DFT results

We ran PET-MAD-S 1.6 (machine-learned potential) on ScAlN2 [P4/mmm] (+2.4% (001) biaxial strain) and found that its atomic volume is 10.3 Å3/atom.

When wolframite-type InVO4 [P2/c] is calculated with DFT (LDA), the atomic volume is 10.7 Å3/atom. In the lab, InVO4 (Cmcm) shows a volume of 13.53 Å³/atom (diffraction).

We ran DFT (LDA) on CaMg2Al2 [I4/mmm] and found that its atomic volume is 22.8 Å3/atom.

We ran DFT-PBEsol on antiperovskite Ca3NBi [Pm-3m] (at 2 GPa) and found that its atomic volume is 22.0 Å3/atom. Measurements on Ca3NBi (Pm-3m) at ambient pressure find a volume of 23.36 Å³/atom (diffraction).

When SrCu2Si2 [Fmmm] is calculated with DFT (LDA), the atomic volume is 16.3 Å3/atom. As measured, SrCu2Si2 (I4/mmm) has a volume of 17.64 Å³/atom (diffraction).

We ran PET-OMAD-S (machine-learned potential) on PdSi [P213] and found that its atomic volume is 13.9 Å3/atom. In the lab, PdSi (Pnma) shows a volume of 14.51 Å³/atom (diffraction).

We ran GFN1-xTB (tight binding) on GaIn3N4 [Pmn21] and found that its atomic volume is 16.1 Å3/atom.

When MgPtZn [Pm] is calculated with DFT-PBEsol, the atomic volume is 15.1 Å3/atom.